| Crystal | Symmetry | Case | Functional | Result | experiment |
|---|---|---|---|---|---|
| C₁₀H₆Al₂F₄N₄ | C2/m, No. 12 | - | SCAN0 | calculated smallest valence-to-conduction band gap at the same k-point 5.813 eV | - |
| nitrosyl bromide (NOBr) | Pnma, No. 62 | - | GW (G₀W₀@r²SCAN) | calculated smallest valence-to-conduction band gap at the same k-point 2.448 eV | - |
| CH₃SiNO | Pnma, No. 62 | in the CH₃GeNO lattice | HSE06+D3(BJ) | calculated smallest valence-to-conduction band gap at the same k-point 7.172 eV; hole effective mass mh* harmonically averaged over directions 2.818 m₀ | - |
| Mg₂Zn₂S₂TeSe | Pm, No. 6 | in the Mg₂Cd₂S₂TeSe lattice | GGA-PBEsol | calculated smallest valence-to-conduction band gap at the same k-point 0.843 eV | - |
| SiSb4Te7 | P-3m1 | - | HSE | calculated smallest valence-to-conduction band gap at the same k-point 0.549 eV | - |
| AlGeTaO₆ | P4₂nm, No. 102 | +1% axial strain in the [001] direction | BEEF-vdW | calculated smallest valence-to-conduction band gap at the same k-point 2.170 eV | - |
| cubic SrTiO3 | Pm-3m | - | r²SCAN | calculated smallest valence-to-conduction band gap at the same k-point 2.649 eV | smallest direct gap = 3.75 eV (perovskite, ellipsometry) |
| C₉H₅N | P-1, No. 2 | under 2 GPa | HSE06+D3(BJ) | calculated smallest valence-to-conduction band gap at the same k-point 3.753 eV | - |
| SrCa₂Al₄O₉ | R32, No. 155 | - | HSE | calculated smallest valence-to-conduction band gap at the same k-point 4.929 eV | - |
| C₅H₅Br₂N | Pca2₁, No. 29 | - | DD-RSH-CAM | calculated smallest valence-to-conduction band gap at the same k-point 5.229 eV | - |
| carbon disulphide (CS₂) | Cmce, No. 64 | - | TASK | calculated smallest valence-to-conduction band gap at the same k-point 4.208 eV | - |
| As4SO7 | P-1 | at 4.5 GPa | SOGGA | calculated smallest valence-to-conduction band gap at the same k-point 2.666 eV | - |
| In₃AlP₃As | P3m1, No. 156 | (0001) plane strained biaxially by -2.25% | HSE | calculated smallest valence-to-conduction band gap at the same k-point 1.339 eV; hole effective mass mh* harmonically averaged over directions 0.236 m₀; strain-induced change in total energy 12.46 meV per atom; ⟨σ∥⟩ (tension positive) -3.648 GPa | - |
| SiBi4Se7 | P-3m1 | - | rVV10 | calculated smallest valence-to-conduction band gap at the same k-point 0.227 eV | - |
| Sb₈Se₅STe₆ | Cm, No. 8 | - | HSE06+D3(BJ) | calculated smallest valence-to-conduction band gap at the same k-point 0.638 eV | - |
| C₄H₆O₄ | P2₁/c, No. 14 | - | MN12-SX | calculated smallest valence-to-conduction band gap at the same k-point 5.607 eV | - |
| K₂Al₃ | I4/mmm, No. 139 | - | r²SCAN | calculated smallest valence-to-conduction band gap at the same k-point 0.653 eV | - |
| YTeF | P63/mmc | - | DFT-LDA | calculated smallest valence-to-conduction band gap at the same k-point 0.733 eV | - |
| SbIn₃Se₆ | P2₁/m, No. 11 | - | r²SCAN | calculated smallest valence-to-conduction band gap at the same k-point 1.346 eV | - |
| SrAg₂GeS₂Se₂ | P1, No. 1 | (010) plane strained biaxially by -2% | B3LYP | calculated smallest valence-to-conduction band gap at the same k-point 1.563 eV | - |
| Na₈SF₆ | R-3, No. 148 | - | HSE | calculated smallest valence-to-conduction band gap at the same k-point 4.260 eV | - |
| Mg₅BeSSe₅ | R3, No. 146 | - | HSE | calculated smallest valence-to-conduction band gap at the same k-point 3.901 eV; hole effective mass mh* harmonically averaged over directions 0.579 m₀; G_Hill 20.97 GPa; E_Hill 55.76 GPa; C11 85.68 GPa; C12 43.95 GPa | - |
| SiCl₃ | R-3, No. 148 | under 1.5 GPa | HSEsol | calculated smallest valence-to-conduction band gap at the same k-point 6.357 eV; median optical transition energy 11.00 eV | - |
| C₁₂H₈N₂O₄ | P-1, No. 2 | under 2 GPa | HSEsol | calculated smallest valence-to-conduction band gap at the same k-point 3.457 eV; hole effective mass mh* harmonically averaged over directions 4.169 m₀ | - |
| rhombohedral Ba₂BiTaO₆ | - | - | WC | calculated smallest valence-to-conduction band gap at the same k-point 2.434 eV | Ba2BiTaO6 (R-3): band gap = 3.2 eV (film, 40 nm, optical absorption) |
| Rb₂CdGeSe₄ | I-4, No. 82 | - | GW (G₀W₀@r²SCAN) | calculated smallest valence-to-conduction band gap at the same k-point 3.013 eV | - |
| MgGeIn2O5 | P3m1 | - | r²SCAN+rVV10 | calculated smallest valence-to-conduction band gap at the same k-point 1.577 eV | - |
| SrCaZr₃O₈ | Cm, No. 8 | - | DFT-LDA | calculated smallest valence-to-conduction band gap at the same k-point 3.969 eV | - |
| Ga₂AlPAs₂ | Imm2, No. 44 | - | evGW0@PBEsol | calculated smallest valence-to-conduction band gap at the same k-point 2.274 eV | - |
| CsZnP | P-6m2, No. 187 | -1.6% axial strain in the [1-100] direction | r²SCAN0+SOC | calculated smallest valence-to-conduction band gap at the same k-point 2.307 eV; strain-induced change in total energy 2.158 meV per atom; uniaxial stress (tension positive) -1.538 GPa | - |
| dilead molybdate (Pb₂MoO₅) | I4mm, No. 107 | - | HSE | calculated smallest valence-to-conduction band gap at the same k-point 3.584 eV; hole effective mass mh* harmonically averaged over directions 0.949 m₀ | - |
| C₅₂H₃₂N₆ | P-1, No. 2 | under 1 GPa | DD-RSH-CAM | calculated smallest valence-to-conduction band gap at the same k-point 3.440 eV | - |